Nb2PdSi2 (space group Immm), -1.5% uniaxial strain along [100] by PBEsol => lowest ω_opt(Γ) (< 0 if imaginary) 103.2 1/cm
yttrium hafnate pyrochlore by r²SCAN+D3(BJ) => enthalpy of formation -3.9 eV/atom
brownmillerite-type Ca2Co2O5 (space group Ima2) by PBEsol (remark: not the ground state; doubtful: the cells may be in different spin or electronic states, so their differences needn't come from the stated change) => average volume per atom 11 Å³/atom [measured: Ca2Co2O5 (Pbcm): volume 12.01 Å³/atom (300 K, diffraction)]
ZnSi (space group R-3m) by HSE06 (remark: doubtful: it relaxed to a cell whose proportions differ from the given one's by over 8%) => average DOS within approximately ±0.2 eV of the Fermi level 0.305 states/eV per atom, mean magnitude of the group velocity on the Fermi surface 12.81 10⁵ m/s